r²SCAN gives the (101) CaBe2Ge2-type BaPt2As2 surface a work function of 4.36 eV.
r²SCAN predicts that Sm3Y2Pd2Sb (space group Pna2_1) has a formation energy of -0.77 eV/atom.
r²SCAN gives nickeline (NiAs) (space group P63/mmc) a density of 7.87 g/cm³, a cohesive energy of 4.05 eV/atom and a states at Fermi level of 0.46 per eV per atom. In experiments on it, the density is 7.57 g/cm³ (hexagonal).
r²SCAN+rVV10 gives the (100) Ra3SbO surface (space group Pm-3m) a surface energy of 0.32 J/m2.
r²SCAN gives Ni6BC (space group P21/m) a density of 8.55 g/cm³, an energy above competing phases of 55 meV/atom, a cohesive energy of 5.28 eV/atom and a states at Fermi level of 0.58 per eV per atom.
LDA (rigid bands) predicts that H|Si4|CH3 at +1.5% strain with 17×10¹² electrons per cm² has a Stark shift of the gap of -41 meV, a gate voltage of 1.76 V and a capacitance-equivalent thickness of 1.77 nm.
r²SCAN+rVV10 gives Ta2NbCl7 (space group I4/mmm) a formation energy of -1.53 eV/atom.
band alignment in G0W0 (on r²SCAN's bands) gives the (010) olivine-type LiInGeO4 surface an ionisation energy by G0W0 of 8.86 eV and an electron affinity by G0W0 at the most stable face of 3.75 eV.
r²SCAN gives WSe2, doped with 10^18 cm⁻³ As, grown at 1000 °C with anion share 0.1 a log10 of the holes per cm³ of 17.72, an acceptor level of 0.0903 eV and a supersaturation of -0.752 eV.
r²SCAN predicts that NaH (space group P63/mmc) has a volume of 13.9 Å³/atom. Measurements on NaH (Fm-3m) find a volume of 14.53 Å³/atom (diffraction).
PBEsol gives HfO2: monoclinic HfO2 with 2 O added, in charge state −2, structure a914dd an energy from the start of -0.41 eV.
r²SCAN predicts that CrB (space group Cmcm) has a formation energy of -0.41 eV/atom. In experiments on it, the formation enthalpy is -75.4 kJ/mol (orthorhombic).
r²SCAN+rVV10 predicts that the (100) PbHfF8 surface (space group Amm2) has a semilocal ionisation energy of 11.62 eV and a semilocal electron affinity of 9.25 eV.
ΔSCF r²SCAN with Berry-phase dipoles gives the NV defect in the −1 charge state in zinc-blende SiC with a cap of three germanium atoms at a strain of (−2%, −2%, +1.2%) a Stark dipole along z of 1.05 D.
r²SCAN+rVV10 gives Ba2PdO2Cl2 (space group I4/mmm) a formation energy of -2.35 eV/atom.
vdW-DF-cx predicts that Tl2WSe4 (space group C222) has a formation energy of -0.25 eV/atom.